First-principles data

r2SCAN meta-GGA gives Fr5BrClI3 (P1) (Cm order with 42% unlike pairs) an a-axis lattice constant of 5.408 angstrom, a lattice parameter b of 9.421 angstrom, a c lattice constant of 12.13 angstrom, a density ρ of 4.740 g/cm^3 and a mean nearest-neighbour distance of 3.751 angstrom.
DFT (PBEsol) gives monoclinic CeP5 (P2_1/m) an a-axis lattice constant of 4.464 angstrom, a lattice parameter b of 9.429 angstrom, a c lattice constant of 5.499 angstrom, a density ρ of 4.526 g/cm^3, a mean nearest-neighbour distance of 2.312 angstrom and a conventional unit-cell parameter β of 110.7 °.
r2SCAN meta-GGA gives tetragonal Sc2HfZr3Zn6 (I4mm) ((001) in-plane biaxial strain of +2%) an a-axis lattice constant of 4.761 angstrom, a c lattice constant of 19.56 angstrom, a density ρ of 7.000 g/cm^3, a mean nearest-neighbour distance of 2.871 angstrom, a minimum first-shell distance around Zr of 2.869 angstrom and a maximum distance from Zr to its first-shell neighbors of 2.913 angstrom.
r2SCAN meta-GGA gives orthorhombic TiCoPtAl (Pmma) an a-axis lattice constant of 5.475 angstrom, a lattice parameter b of 3.679 angstrom, a c lattice constant of 5.459 angstrom, a density ρ of 9.933 g/cm^3, a mean nearest-neighbour distance of 2.554 angstrom and a minimum first-shell distance around Pt of 2.583 angstrom.
r2SCAN+rVV10 predicts that trigonal Nb3MoSe2Te6 (P3m1) has an a-axis lattice constant of 3.592 angstrom, a c lattice constant of 27.48 angstrom, a density ρ of 7.020 g/cm^3, a mean nearest-neighbour distance of 2.733 angstrom, a minimum first-shell distance around Te of 2.729 angstrom and a maximum distance from Te to its first-shell neighbors of 2.788 angstrom.
r2SCAN meta-GGA gives Zn7CuO8 (P4/mmm) (-1% biaxial strain in the (110) plane) an a-axis lattice constant of 4.274 angstrom, a c lattice constant of 8.381 angstrom, a density ρ of 7.043 g/cm^3, a mean nearest-neighbour distance of 2.088 angstrom, a minimum first-shell distance around Cu of 2.070 angstrom and a maximum distance from Cu to its first-shell neighbors of 2.137 angstrom.
DFT (PBEsol) predicts that MnPt7 (Cmmm) (+1.5% biaxial strain in the (001) plane) has an a-axis lattice constant of 5.561 angstrom, a lattice parameter b of 11.25 angstrom, a c lattice constant of 3.817 angstrom, a density ρ of 19.76 g/cm^3, a mean nearest-neighbour distance of 2.725 angstrom and a minimum first-shell distance around Pt of 2.722 angstrom.
HSE06 hybrid DFT predicts that Rb2ZnGeSe4 (I-42m) has an a-axis lattice constant of 8.359 angstrom, a c lattice constant of 6.659 angstrom, a density ρ of 4.460 g/cm^3 and a mean nearest-neighbour distance of 2.634 angstrom.
r2SCAN meta-GGA predicts that Tl2CuCl2Br2 (I4/mmm) (+1% biaxial strain in the (110) plane) has an a-axis lattice constant of 4.870 angstrom, a c lattice constant of 16.43 angstrom, a density ρ of 5.995 g/cm^3, a mean nearest-neighbour distance of 2.732 angstrom, a minimum first-shell distance around Cu of 2.435 angstrom and a maximum distance from Cu to its first-shell neighbors of 2.582 angstrom.
DFT (PBEsol) predicts that trigonal KZnCoH6 (P312) has an a-axis lattice constant of 4.406 angstrom, a c lattice constant of 5.605 angstrom, a density ρ of 2.986 g/cm^3, a mean nearest-neighbour distance of 1.674 angstrom, a minimum first-shell distance around K of 2.480 angstrom and a maximum distance from K to its first-shell neighbors of 2.480 angstrom.
DFT (PBEsol) gives orthorhombic CuAg3V4O12 (Immm) ((001) in-plane biaxial strain of -1.5%) an a-axis lattice constant of 7.228 angstrom, a lattice parameter b of 7.229 angstrom, a c lattice constant of 7.504 angstrom, a density ρ of 6.631 g/cm^3, a mean nearest-neighbour distance of 1.952 angstrom and a minimum first-shell distance around Cu of 1.975 angstrom.
HSE06 hybrid DFT predicts that trigonal Ga2InPAs2 (P3m1) ((0001) in-plane biaxial strain of +1.5%) has an a-axis lattice constant of 4.126 angstrom, a c lattice constant of 19.84 angstrom, a density ρ of 4.938 g/cm^3, a mean nearest-neighbour distance of 2.461 angstrom, a minimum first-shell distance around As of 2.462 angstrom and a maximum distance from As to its first-shell neighbors of 2.635 angstrom.
r2SCAN meta-GGA predicts that tetragonal CrCo2PdN (P4/mmm) has an a-axis lattice constant of 3.795 angstrom, a density ρ of 8.506 g/cm^3 and a mean nearest-neighbour distance of 2.069 angstrom.
DFT (PBEsol) gives trigonal Hg3Cd3SSe5 (P3m1) an a-axis lattice constant of 4.295 angstrom, a c lattice constant of 21.08 angstrom, a density ρ of 6.736 g/cm^3 and a mean nearest-neighbour distance of 2.619 angstrom.
Experimentally, unstrained Fe (cubic) has a density of 7.86 g/cm³ (293 K). r2SCAN meta-GGA gives hcp Fe (P63/mmc) (+3% uniaxial strain along [1-100]) an a-axis lattice constant of 2.484 angstrom, a c lattice constant of 3.824 angstrom, a density ρ of 9.249 g/cm^3, a mean nearest-neighbour distance of 2.379 angstrom, a minimum first-shell distance around Fe of 2.379 angstrom and a maximum distance from Fe to its first-shell neighbors of 2.484 angstrom.
r2SCAN meta-GGA predicts that rhombohedral MgZn3S2Se2 (R3m) has an a-axis lattice constant of 3.947 angstrom, a c lattice constant of 38.96 angstrom, a density ρ of 4.194 g/cm^3 and a mean nearest-neighbour distance of 2.401 angstrom.
r2SCAN meta-GGA gives monoclinic Ge6Se5Te (C2/m) (P = 2 GPa) an a-axis lattice constant of 13.14 angstrom, a lattice parameter b of 3.986 angstrom, a c lattice constant of 11.32 angstrom, a density ρ of 5.916 g/cm^3, a mean nearest-neighbour distance of 2.686 angstrom and a minimum first-shell distance around Ge of 2.620 angstrom.
DFT (PBEsol) predicts that Co3Mn2Pd2Ni (P-4m2) has an a-axis lattice constant of 3.627 angstrom, a c lattice constant of 7.338 angstrom, a density ρ of 9.605 g/cm^3 and a mean nearest-neighbour distance of 2.556 angstrom.
r2SCAN+rVV10 gives triclinic YGaI2Cl2 (P-1) ((001) in-plane biaxial strain of +2%) an a-axis lattice constant of 7.970 angstrom, a lattice parameter b of 8.201 angstrom, a c lattice constant of 8.352 angstrom, a density ρ of 3.737 g/cm^3, a mean nearest-neighbour distance of 2.819 angstrom and a minimum first-shell distance around Ga of 2.932 angstrom.
r2SCAN+D3(BJ) predicts that orthorhombic Mo2VReS8 (Imm2) ((010) in-plane biaxial strain of -2.4%) has an a-axis lattice constant of 3.065 angstrom, a lattice parameter b of 24.80 angstrom, a c lattice constant of 5.319 angstrom, a density ρ of 5.631 g/cm^3, a mean nearest-neighbour distance of 2.354 angstrom and a minimum first-shell distance around Re of 2.353 angstrom.
r2SCAN meta-GGA predicts that tetragonal Nb2Mo2AgCu3 (P4mm) ((001) in-plane biaxial strain of +0.8%) has an a-axis lattice constant of 3.296 angstrom, a c lattice constant of 11.33 angstrom, a density ρ of 9.122 g/cm^3, a mean nearest-neighbour distance of 2.653 angstrom, a minimum first-shell distance around Mo of 2.612 angstrom and a maximum distance from Mo to its first-shell neighbors of 3.296 angstrom.
HSE06 hybrid DFT gives Sc6AsN5 (P31m) (+0.5% biaxial strain in the (0001) plane) an a-axis lattice constant of 6.370 angstrom, a c lattice constant of 5.397 angstrom, a density ρ of 3.631 g/cm^3, a mean nearest-neighbour distance of 2.131 angstrom, a minimum first-shell distance around As of 2.567 angstrom and a maximum distance from As to its first-shell neighbors of 2.737 angstrom.
In experiments on Cs2PuCl6 (P-3m1), a = 7.43, c = 6.03 Å (K2GeF6 type, powder). DFT (PBEsol) predicts that trigonal Cs2PuCl6 (P-3m1) has an a-axis lattice constant of 7.370 angstrom, a c lattice constant of 6.029 angstrom, a density ρ of 4.230 g/cm^3 and a mean nearest-neighbour distance of 2.816 angstrom.
When unstrained CaTiO3 (I4/mcm) is measured, a = 5.498, c = 7.783 Å (298 K, diffraction). When unstrained CaTiO3 (perovskite, Pnma) is measured, the density is 4 g/cm³ (specific gravity). r2SCAN meta-GGA gives tetragonal CaTiO3 (I4/mcm) ((001) in-plane biaxial strain of -4.5%) an a-axis lattice constant of 5.131 angstrom, a c lattice constant of 8.045 angstrom, a density ρ of 4.264 g/cm^3, a mean nearest-neighbour distance of 2.012 angstrom, a minimum first-shell distance around Ti of 1.884 angstrom and a maximum distance from Ti to its first-shell neighbors of 2.011 angstrom.
r2SCAN+D3(BJ) predicts that monoclinic Zr2Sn3Se10 (C2/m) (uniaxially strained by -1.6% along [010]) has an a-axis lattice constant of 14.13 angstrom, a lattice parameter b of 3.744 angstrom, a c lattice constant of 14.74 angstrom, a density ρ of 5.663 g/cm^3, a mean nearest-neighbour distance of 2.670 angstrom and a minimum first-shell distance around Zr of 2.645 angstrom.
r2SCAN meta-GGA predicts that tetragonal LaNiCuSi2 (P4/nmm) ((001) in-plane biaxial strain of +1%) has an a-axis lattice constant of 4.156 angstrom, a c lattice constant of 9.656 angstrom, a density ρ of 6.319 g/cm^3, a mean nearest-neighbour distance of 2.543 angstrom, a minimum first-shell distance around Cu of 2.461 angstrom and a maximum distance from Cu to its first-shell neighbors of 2.461 angstrom.
r2SCAN meta-GGA predicts that orthorhombic Zn2PtO4 (Cmmm) has an a-axis lattice constant of 6.006 angstrom, a lattice parameter b of 8.684 angstrom, a c lattice constant of 3.073 angstrom, a density ρ of 8.078 g/cm^3 and a mean nearest-neighbour distance of 2.061 angstrom.
In experiments on CuS2C2O6F6 (P-1), a = 4.99 Å (synchrotron X-ray powder diffraction, on the paper's own axes). r2SCAN+D3(BJ) predicts that triclinic CuS2C2O6F6 (P-1) (uniaxially strained by -0.5% along [010]) has an a-axis lattice constant of 4.727 angstrom, a lattice parameter b of 4.847 angstrom, a c lattice constant of 10.53 angstrom, a density ρ of 2.894 g/cm^3, a mean nearest-neighbour distance of 1.427 angstrom and a minimum first-shell distance around S of 1.433 angstrom.